- cyclooctasulfur monoxide (S$_8$O) (Pca2$_1$), 4 GPa: MACE-MPA-0+D3(BJ) (machine-learned potential) cell volume per atom 20 Å³ per atom; vs lab value: S8O (Pca21) at ambient pressure: volume = 23.66 Å³/atom (diffraction)
- SrCaMgIn$_7$ (P$\bar{4}$m2): GGA-PBEsol cell volume per atom 27 Å³ per atom
- BeCN$_2$ (I$\bar{4}$2d), +0.75% (001) biaxial strain: mBEEF cell volume per atom 10 Å³ per atom
- Zr$_3$Au$_2$In (P4/mmm), -1% [001] uniaxial strain: r2SCAN-L cell volume per atom 21 Å³ per atom